Simulation summary

- UAl2 in Fd-3m: r²SCAN mean atomic volume 20 Å3/atom
- cubic PaTl3S4 in I-43m, No. 217, (1 1 0) face: r2SCAN+rVV10 ionization potential (semilocal DFT) 5.28 eV, χ (semilocal DFT) 4.32 eV
- PbIBr in P-3m1: r2SCAN+rVV10 formation energy per atom -0.9 eV/atom
- tetragonal Sn2Au4K in I4/mcm, No. 140, (1 0 0) face, another termination: GGA-PBE specific surface energy 0.4 J/m²
- rhombohedral CaSiF6 in R-3, No. 148: r²SCAN ρ 2.80 g/cm^3, ΔE vs. competing phases -65 meV atom⁻¹, energy of cohesion 5.27 eV/atom; vs lab value: CaSiF6 (phase not stated): density = 2.66 g/cm³ (291 K)
- Y2Hf2HO in P-4m2: GGA-PBE ρ 7.54 g/cm^3, energy of cohesion 5.39 eV/atom, N(E_F) 0.70 per eV per atom
- Si: silicon with 4 Si added, in charge state +2, structure 03b74a: PBEsol energy change from the start -0.32 eV
- GdZnPO in R-3m: HSE calculated minimum direct band gap 2.12 eV
- rhombohedral In2VNbC in R3m, No. 160: r²SCAN formation energy per atom -0.4 eV/atom
- tetragonal Th3La2N5 in I4/mmm, No. 139, (0 0 1) face: r2SCAN+rVV10 specific surface energy 0.8 J/m²
- Na2MgSn in P63/mmc: r2SCAN+rVV10 magnetic moment per atom 0.0 Bohr magnetons per atom
- tetragonal Y3O4Cl in P4/mmm, No. 123: r²SCAN magnetic moment per atom 0.0 Bohr magnetons per atom
- orthorhombic SnSr in Cmcm, No. 63: r²SCAN magnetic moment per atom 0.0 Bohr magnetons per atom
- SiO2: α-quartz with 3 C added, structure c0c0ee: r²SCAN energy change from the start -1.04 eV
- tetragonal Mg2Pr in P4/nmm, No. 129: r²SCAN formation energy per atom -0.1 eV/atom
- orthorhombic ScLaO3 in Imma, No. 74: HSE calculated VBM–CBM gap 5.6 eV; vs lab value: ScLaO3 (Pnma): band gap = 6.0 eV (onset of optical conductivity)
- Cu: the Cu(111) surface with 2 Cu and 1 Si added, structure 19e7d8: PBEsol energy change from the start -0.44 eV
- tetragonal ZrLaSb in P4/nmm, No. 129, (0 0 1) face: GGA-PBE specific surface energy 0.6 J/m²
- orthorhombic LaNaSiSe4 in P212121, No. 19: r2SCAN+rVV10 magnetic moment per atom 0.0 Bohr magnetons per atom
- tetragonal Ir4AcB4 in P42/n, No. 86, H at an interstitial site: r²SCAN E_bind (single H interstitial) -0.82 eV, ΔV on adding one H atom 3.3 Å^3, change in total magnetization of the cell upon insertion of one H atom 0.00 μB
- hydrogen dissolved in Rh alloyed with 10000 ppm Ti at 150 °C under +1.5 GPa: PBE with harmonic solubility and trapping (remark: positive pressure is hydrostatic tension) log10(K_S,app [mol/(m³ Pa^½)]) -2.64
- LuInI4 in P2/c: r²SCAN magnetic moment per atom 0.0 Bohr magnetons per atom
- scheelite-type CeGeO4: r2SCAN+U mean atomic volume 12 Å3/atom
- tetragonal Pd4NaCsAs4 in P4/mmm, No. 123: r²SCAN ρ 6.53 g/cm^3, ΔE vs. competing phases 54 meV atom⁻¹, energy of cohesion 3.44 eV/atom, N(E_F) 0.50 per eV per atom